HSE06 gives FrCs3Br4 (space group Cmmm) (-2.25% biaxial strain in the (010) plane) a calculated smallest direct gap of 5.402 eV.

HSE06 gives Li₃AlGa₂O₆ (space group P3̄1m) a calculated smallest direct gap of 6.724 eV and a hole mass (harmonic mean over directions) of 1.160 m_e.

r²SCAN0+SOC predicts that ceria (CeO₂) (space group Fm3̄m) ((110) plane strained biaxially by -4.5%, remaining dimensions unchanged) has a calculated smallest direct gap of 5.069 eV. When unstrained CeO2 (fluorite, Fm-3m) is measured, the smallest direct gap is 3.37 eV (powder, diffuse reflectance).

TASK predicts that Na₄H₂O₂BrCl (space group Pm) has a calculated smallest direct gap of 6.763 eV.

mTASK gives 2H-WSe2 (space group P63/mmc) (at 1.5 GPa) a calculated smallest direct gap of 1.743 eV. When WSe2 (2H, P63/mmc) at ambient pressure is measured, the smallest direct gap is 1.71 eV (77 K, A exciton transition energy, exciton binding not added).

DD-PBE0 gives ordered Sr₀.₅Ca₀.₅Te (space group R3̄m) a calculated smallest direct gap of 3.487 eV.

DD-r²SCANH predicts that zinc blende BeSe (space group F4̄3m) ((001) biaxial strain, ε = +1.5%) has a calculated smallest direct gap of 5.712 eV. In experiments on unstrained BeSe (zincblende, F-43m), the smallest direct gap is 5.5 eV (direct gap at zone centre).

r2SCAN gives NaLiCuPS₄ (space group I4̄) a calculated smallest direct gap of 2.379 eV.

LDA (VWN) gives Ag₂PbSnCl₆ (space group R3) a calculated smallest direct gap of 2.665 eV.

HSE06 gives rock salt GaN (space group Fm3̄m) a calculated smallest direct gap of 4.224 eV. Experiment gives GaN (P63mc) a band gap of 3.42 eV (direct).

GLLB-SC predicts that Al₂GaN₃ (space group P3̄m1) has a calculated smallest direct gap of 5.803 eV. Measurements on Al2GaN3 (alloy, P63mc) find a band gap of 4.87 eV (film, optical transmittance and reflectance).

PBEsol predicts that Ba₃Ga₂O₆ (space group I4/mmm) (lattice fixed to that of Sr₃Ga₂O₆) has a calculated smallest direct gap of 1.786 eV.

MS-B86bl predicts that Hf2SnSe6 (space group R-3) has a calculated smallest direct gap of 0.874 eV.

HISS+SOC gives RaCd₂Sb₂ (space group P3̄m1) a calculated smallest direct gap of 0.512 eV.

B3LYP predicts that Li₂SiSe₃ (space group Imm2) has a calculated smallest direct gap of 2.214 eV, a shear modulus (Hill average) of 15.21 GPa, a Young's modulus (Hill average) of 39.18 GPa, a Poisson's ratio (Hill average) of 0.288, a longitudinal speed of sound in a polycrystal of 3.948 km/s and a transverse speed of sound in a polycrystal of 2.154 km/s.

SCAN gives KLi2As (space group R3m) (on the lattice of KLi2P) a calculated smallest direct gap of 0.582 eV.

PBEsol+D3(BJ) predicts that InAl3P2As2 (space group R3m) (-1% biaxial strain in the (0001) plane) has a calculated smallest direct gap of 1.771 eV.

r²SCAN+rVV10 gives PbO (space group Pnma) (-1% biaxial strain in the (100) plane) a calculated smallest direct gap of 2.294 eV. Experiment gives unstrained PbO (P4/nmm) a smallest direct gap of 2.84 eV (300 K, optical absorption).

rMGGAC gives BaAlGaB₂O₇ (space group R3) a calculated smallest direct gap of 5.388 eV.

r2SCAN gives BaSr₃Mg₂P₄ (space group Cm) a calculated smallest direct gap of 1.726 eV.

HSE06 predicts that ordered Sc₀.₆In₀.₄N (space group I4/mmm) has a calculated smallest direct gap of 1.658 eV.

PBEsol gives Ag₂InAlTe₂Se₂ (space group P1) a calculated smallest direct gap of 0.460 eV.

HSE06 predicts that Cd3Zn4Se7 (space group R3) has a calculated smallest direct gap of 1.901 eV.

r²SCAN-L predicts that Hf2GeS4Se2 (space group Cm) (-1.5% uniaxial strain along [010], other dimensions held) has a calculated smallest direct gap of 0.725 eV.

HSE06 predicts that AgF (space group P6₃/mmc) ((0001) biaxial strain, ε = -2.4%) (remark: doubtful: it relaxed to a cell whose proportions differ from the given one's by over 8%) has a calculated smallest direct gap of 2.045 eV, an energy relative to the unstrained cell of 2.429 meV/atom and a mean in-plane stress, positive in tension of -1.076 GPa. Experimentally, unstrained AgF (Fm-3m) has a smallest direct gap of 4.63 eV (single crystal, direct transition at zone centre).

PBEsol gives ZrO2 (space group Pca21) (+3.6% shear strain between [001] and [010]) a calculated smallest direct gap of 3.959 eV. Experimentally, unstrained ZrO2 (monoclinic, P21/c) has a smallest direct gap of 5.3 eV (electron energy loss spectroscopy).

HSE06 predicts that Ag₃AsSe₄ (space group P4̄3m) (remark: doubtful) has a calculated smallest direct gap of 0.674 eV.

HSEsol gives GeSi7 (space group P-4m2) (-3% uniaxial strain along [001]) a calculated smallest direct gap of 0.759 eV.

DD-r²SCANH gives CaO₂ (space group Cmcm) (lattice fixed to that of SrO₂) a calculated smallest direct gap of 6.981 eV.

HSE06 gives wurtzite MgTe (space group P63mc) (+1.5% shear strain between [11-20] and [1-100]) a calculated smallest direct gap of 3.267 eV. When unstrained MgTe (β, wurtzite, P63mc) is measured, the band gap is 3.49 eV (direct).

LDA predicts that CaBe2P2 (space group P-3m1) has a calculated smallest direct gap of 1.290 eV.

HSE06+D3 predicts that ordered InTe₀.₅Se₀.₅ (space group Cm) has a calculated smallest direct gap of 1.629 eV.